Simulation summary

## Sn2Ge2SeTe3 [Pm]
HSE06@PBE results
remark: doubtful: the step to a band edge, which was taken from another method's bands, may not hold here
theoretical direct gap Eg,dir: 0.638 eV

## Li2NbBiO6 [R3], neutral Nb-on-Bi antisite, pure-element reservoirs, 40-atom supercell
r²SCAN results
remark: doubtful: it includes the strain energy of another functional's geometry
defect formation enthalpy ΔHf: -7.19 eV

## BiS2 [C2/m], (001) surface, 13.2 Å film
PBE0@PBE results
theoretical band gap: 2.42 eV
experiment: bulk BiS2 (C2/m): optical gap = 1.1 eV (at an unstated temperature, by UV-Vis-NIR spectroscopy)

## Mo3CrN4 [P-6m2], neutral Cr-on-Mo antisite (site 1 of 2), pure-element reservoirs, 32-atom supercell
rev-vdW-DF2 results
remark: doubtful: it includes the strain energy of another functional's geometry
defect formation enthalpy ΔHf: 0.02 eV

## Si3C [Imm2], P dopant on a Si site (site 3 of 3), sublattice concentration 1/24
LDA results
remark: doubtful: it includes the strain energy of another functional's geometry
ΔE_sub: 0.94 eV

## fcc La, (001) face, d_slab = 10.3 Å
PBEsol results
E_vac − EF: 2.79 eV
experiment: La (α, hexagonal, P63/mmc): work function = 3.5 eV

## Ga2Al5As7 [P1], neutral As vacancy (site 2 of 4), 28-atom cell, from the pure elements
PBEsol results
defect formation enthalpy ΔHf: 3.65 eV

## CdZnSn2O6 [R3], neutral vacancy on the Cd sublattice, 40 atoms per supercell
PBEsol results
mean outward NN displacement Δr around the defect: 0.056 Å
greatest distance moved by any host atom: 0.203 Å

## GeSi5 [Imm2], (010) face, hydrogen-terminated film, 11.6 Å thick
PBEsol results
centre-to-centre vertical distance between the film's highest and lowest atoms other than hydrogen: 9.697 Å
shortest distance between non-H atoms: 2.348 Å

## InGa2PAs2 [I-4m2], (100) face, d_slab = 8.1 Å
HSE06@PBE results
electron affinity χ: 3.74 eV

## rock salt KF, (001) face, d_slab = 10.6 Å
r²SCAN results
remark: doubtful: it includes the strain energy of another functional's geometry
surface energy per unit area: 0.22 J/m2

## FeB-type HfSi, (001) face, d_slab = 5.2 Å
CHGNet 0.3.0 (machine-learned potential) results
surface energy per unit area: 1.42 J/m2

## InAl5N6 [Cm], Pb dopant on an Al site (site 4 of 5), sublattice concentration 1/10
LDA results
ΔE_sub: 5.82 eV

## GeSiO4 [P21/c], (001) face, d_slab = 9.4 Å
HSE06@PBE results
electron affinity χ: 4.06 eV

## SiGe [R-3m], C dopant on a Ge site, sublattice concentration 1/14
r²SCAN results
lattice constant a: 3.869 Å
unit-cell parameter c: 18.93 Å
average of the 4 shortest interatomic distances from the doping site: 2.042 Å
change in cell volume per atom: -4.399 %

## InAs, (001) film, ~14 Å thick, outermost As replaced by P
PBEsol results
E_vac − EF: 4.61 eV